Calculated properties

1. monoclinic PtSeTe (No. 12), point defect Sb(Se) (site 2 of 2), 1 in 12: DFT (r2SCAN) density of states within about 0.4 eV of the Fermi level 0.289 states/eV per atom
2. tetragonal In2TaTi3 (No. 123): PET-OMat-S (machine-learned potential) (remark: without LO-TO splitting) highest zone-center phonon 241 cm⁻¹
3. (110)-oriented tetragonal Al4Ni surface (No. 139), 7.8 Å film: HISS (remark: doubtful) density of states within about 0.2 eV of the Fermi level 0.449 states/eV per atom
4. rhombohedral ordered MgS0.5Te0.5 (No. 160): hybrid DFT (HSE06) computed widest gap near the Fermi level 2.341 eV, computed gap between filled and empty levels 2.341 eV
5. tetragonal Zn2PdZr3 (No. 123): hybrid DFT (HSE06) (remark: doubtful: it includes the strain energy of another functional's geometry) formation energy -0.40 eV per atom
6. (010)-oriented orthorhombic PtSbSe surface (No. 31), 10.3 Å film: r2SCAN+D3(BJ) surface energy 1.54 J/m²
7. ZrV2B2 (I4/mmm), (100) surface, 10.2 Å film: hybrid DFT (HSE06) density of states within about 0.2 eV of the Fermi level 0.490 states/eV per atom
8. YNbO4 (P2/c): DFT-PBEsol formation energy -3.25 eV per atom
9. monoclinic Ti3Sc5As8 (No. 8): DFT (r2SCAN) density 5.165 g/cm³, mean distance to the nearest neighbour 2.651 Å, lattice constant a 26.03 Å, lattice constant b 3.776 Å, lattice constant c 6.539 Å, β of the conventional cell 104.5 °
10. trigonal HgGeTe (No. 156), point defect Ga(Hg), 16.7% Ga: hybrid DFT (HSE06) density of states within about 0.4 eV of the Fermi level 0.276 states/eV per atom
11. hexagonal SnBr2 (No. 176), point defect Br(i)^{×}, 36-atom cell: hybrid DFT (HSE06) computed widest gap near the Fermi level 2.510 eV, computed gap between filled and empty levels 0.000 eV, net spin moment of the cell 1 μB, largest spin moment on one atom 0.280 μB; vs experiment: undoped SnBr2 (Pnma): band gap = 3.4 eV (powder, 300 K, diffuse reflectance)
12. monoclinic Ta2BaNaO6 (No. 12), point defect S(O) (site 2 of 2), 1 in 18: MACE-MPA-0 (machine-learned potential) substitution energy 3.99 eV
13. orthorhombic ordered GaAs0.625Sb0.375 (No. 25), point defect As(Ga)^{×} (site 1 of 6), 32-atom cell, from the pure elements: DFT (r2SCAN) formation energy 2.02 eV
14. SnPb5S3TeSe2 (Cm): DFT (LDA) (remark: doubtful: it includes the strain energy of another functional's geometry) energy of mixing from SnPb5S3Te3 and SnPb5S3Se3 in the Cm structure 0.816 meV/atom
15. rhombohedral Zn4HgSTe4 (No. 160): r2SCAN+rVV10 formation energy -0.48 eV per atom
16. CrSbS3 (Pnma), (001) surface, 18.8 Å film: r2SCAN+rVV10 ionization energy 5.41 eV
17. triclinic SnPb3S4 (No. 2): DFT (r2SCAN) computed widest gap near the Fermi level 0.340 eV, computed gap between filled and empty levels 0.340 eV
18. In4GaAl2As7 (R3m), neutral In vacancy (site 3 of 4), 42-atom cell, from the pure elements: MACE-MPA-0 (machine-learned potential) formation energy 2.04 eV
19. La2FeAlO6 (I4/m), neutral Fe vacancy, 40-atom cell, from the pure elements: WC (remark: not the ground state; doubtful: it includes the strain energy of another functional's geometry) formation energy 3.64 eV
20. tetragonal ZnRh9Mg2 (No. 123), point defect Cu(Rh) (site 1 of 4), 1 in 36: HISS density of states within about 0.4 eV of the Fermi level 0.566 states/eV per atom
21. tetragonal CuTi5Sb2 (No. 140), point defect Hf(Ti) (6-fold site), 5% Hf: DFT-PBEsol density of states within about 0.4 eV of the Fermi level 1.167 states/eV per atom
22. TaMoS3Te (Pm), neutral S vacancy (site 6 of 6), 24-atom cell, from the pure elements: rVV10 formation energy 3.06 eV
23. (11-20)-oriented trigonal Sn2NiAuPd surface (No. 156), 6.5 Å film: DFT (r2SCAN) (remark: doubtful) density of states within about 0.2 eV of the Fermi level 0.443 states/eV per atom
24. gamma-CuMoO4 (P-1), In substituting for Cu (site 2 of 3), 1 in 6: PBEsol+DMFT largest lasting moment of a d shell in the paramagnet 0.949 μB, largest instantaneous moment of a d shell 1.559 μB